[GFN1-xTB (tight binding)] zinc blende Si0.5Ge0.5: average volume per atom = 23 Å³/atom
[DFT (PBE)] cubic diamond (carbon): average volume per atom = 6 Å³/atom; vs experiment: volume = 5.67 Å³/atom (313 K, diffraction)